Simulation summary

## Au2 Se1 Te2 (space group C2/m)
hybrid DFT (HSE06) results
remark: without LO-TO splitting
highest-frequency Γ mode without LO–TO splitting: 138 cm-1

## beta-gallium(III) oxide
DFT (r2SCAN) results
volume: 10.5 Å3/atom
measured: volume = 10.44 Å³/atom (273 K, diffraction)